First-principles data

DFT (LDA) gives a sheet of monoclinic Sn4Se5S3 (Cm) (layer number N = 1) (remark: doubtful) an ionization potential of 6.34 eV.
PBE0+D3(BJ) gives the (010) face of orthorhombic In3AsSb2 (Imm2) (6.9 Å slab) a calculated band gap of 1.61 eV.
PET-MAD-S 1.6 (machine-learned potential) predicts that orthorhombic Al2Ga2As3Sb (Pmm2) has a longitudinal speed of sound in a polycrystal of 4.925 km/s, a transverse speed of sound in a polycrystal of 2.827 km/s and an elastic Debye temperature of 322.5 K.
rev-vdW-DF2 gives cubic Pb4TeSe3 (Pm-3m) a density of 8.044 g/cm³, a mean distance to the nearest neighbour of 3.134 Å, a lattice constant a of 6.269 Å, a mean distance from Se to its 6 nearest neighbours of 3.134 Å and a mean distance from Te to its 6 nearest neighbours of 3.134 Å.
DFT-PBEsol predicts that orthorhombic Zn2SSe (Pmc2_1) has a lattice constant a of 3.881 Å, a lattice constant b of 6.723 Å, a lattice constant c of 6.373 Å, a density of 4.830 g/cm³, a mean distance to the nearest neighbour of 2.352 Å and a shortest distance between two atoms of 2.322 Å.
DFT-PBE gives a sheet of BiSbSTe2 (remark: doubtful) an ionization potential of 4.01 eV.
DFT-PBE gives a neutral Ta vacancy in TaNbN2 (P-3m1) (under +1.2% of biaxial strain in the (0001) plane, 32-atom cell) a mean outward shift of the defect site's first shell of neighbours of 0.053 Å and a largest shift of a host atom of 0.081 Å.
DFT (LDA) gives defect chalcopyrite CdGa2Se4 (biaxially strained by +3% in the (001) plane) a calculated widest gap near the Fermi level of 1.340 eV and a calculated gap between filled and empty levels of 1.340 eV. Experiment gives unstrained CdGa2Se4 (I-4) a band gap of 2.43 eV (single crystal, photoelectric measurements).
PBE+D3 predicts that hexagonal Al4P2S3 (P-6m2) (remark: doubtful) has a density of states within about 0.4 eV of the Fermi level of 0.180 states/eV per atom.
DFT-PBE predicts that a F-for-O substitution (next to 2 Nb) in tetragonal Ba2ZrNbO6 (P4/mmm) (site fraction 1/24) has a density of states within about 0.4 eV of the Fermi level of 0.237 states/eV per atom.
EAM (force field) predicts that orthorhombic Co2NiCu2 (Immm) (remark: without LO-TO splitting) has a highest zone-center phonon of 292 cm-1.
PET-OMAD-S (machine-learned potential) gives the (10-10) face of rhombohedral HfZrC2 (R-3m) (3.8 Å slab) a surface energy of 2.88 J/m2.
HSE06@PBE predicts that a (11-20) film of GaAlN2 (about 8 Å thick, with In for the outermost Ga) has a calculated smallest direct gap of 2.566 eV.
optB86b-vdW gives β-BaZn2P2 a density of states within about 0.2 eV of the Fermi level of 0.039 states/eV per atom.
DFT-PBEsol gives the neutral Li self-interstitial in orthorhombic LiHS (Ama2) (48-atom supercell, elemental reference states) a formation energy of 0.73 eV.
DFT (LDA) gives a N-for-C substitution in rock-salt ZrC (site fraction 1/16) (remark: doubtful: it includes the strain energy of another functional's geometry) a substitution energy of -3.03 eV.
DFT (LDA) gives a sheet of monoclinic NaLiNb2Br12 (Pc) (layer number N = 1) a calculated smallest direct gap of 1.367 eV.
DFT-PBEsol predicts that the (11-20) face of rhombohedral GeS (R3m) (3.8 Å slab) has an electron affinity of 3.94 eV. Experiment gives GeS (Pnma) an electron affinity of 4.11 eV (photoemission ionisation energy minus band gap).
DFT-PBEsol gives the (11-20) face of trigonal SrSi2 (P-3m1) (9.9 Å slab) a surface energy of 0.72 J/m2.
PET-MAD-S 1.6 (machine-learned potential) predicts that a neutral Te vacancy in monoclinic Pt2SSe2Te (Cm) (36-atom supercell, elemental reference states) (remark: doubtful: it relaxed to a cell whose proportions differ from the given one's by over 8%) has a formation energy of 2.03 eV.
DFT-PBEsol predicts that a neutral Li vacancy (2-fold site) in orthorhombic LiH2OBr (Cmcm) (40-atom supercell, elemental reference states) has a formation energy of 4.74 eV.
MACE-MPA-0 (machine-learned potential) predicts that tetragonal Ni2TlS2 (I4/mmm) has a volume of 18.2 Å³/atom. In the lab, Ni2TlS2 (I4/mmm) shows a volume of 18.36 Å³/atom (diffraction).
DFT-PBE predicts that the (010) face of monoclinic FeTeS (P2_1/c) (8.9 Å slab) (remark: doubtful) has a work function of 4.63 eV.
HSE06@PBE gives a sheet of orthorhombic Bi2Se3 (Pnma) (1 layer) a calculated band gap of 1.70 eV. Experimentally, Bi2Se3 (tetradymite-type layered, R-3m) has an optical gap of 0.63 eV (few layers, film, 3 layers, optical absorption).
DFT (LDA) gives a Mg-for-Ga substitution in trigonal Ge2SbGaTe5 (P3m1) (site fraction 1/4) a density of states within about 0.4 eV of the Fermi level of 0.327 states/eV per atom.
DFT-r2SCAN predicts that a Zr-for-Nb substitution in lithium niobite (LiNbO2) (+1% (0001) epitaxial strain, dopant fraction 1/8) (remark: doubtful) has a net spin moment of the cell of 0.310 μB and a largest spin moment on one atom of 0.063 μB.
DFT-PBEsol predicts that the (010) surface of Ta2O5 (Cmmm) (13.0 Å film) has a calculated band gap of 0.92 eV. When bulk Ta2O5 (phase not stated) is measured, the band gap is 4.2 eV (300 K).
PW91 predicts that the (001) face of MnP-type PtSi (5.9 Å slab) has a calculated band gap of 0.00 eV. Experiment gives bulk PtSi (B31, Pnma) a band gap of 0 eV (a metal, no gap).
SevenNet-l3i5 (machine-learned potential) predicts that trigonal Ba3SrMn4O12 (P-3m1) (remark: not the ground state) has a bulk modulus of 104 GPa.
PBE+D3(BJ) gives a sheet of hexagonal ReSTe (P6_3mc) (3 monolayers) a mean distance to the nearest neighbour of 2.503 Å, a height between the outermost atoms of 16.73 Å and a mean spacing of the layers of 6.596 Å.
HSE06@PBE predicts that Se substituting for S in zinc-blende CdS (F-43m) (1 in 16) has a calculated widest gap near the Fermi level of 1.963 eV and a calculated gap between filled and empty levels of 1.963 eV. When undoped CdS (sphalerite, F-43m) is measured, the band gap is 2.42 eV (298 K).
PET-MAD-S 1.6 (machine-learned potential) gives rhombohedral PbSiGe2 (R3m) a bulk modulus of 55 GPa.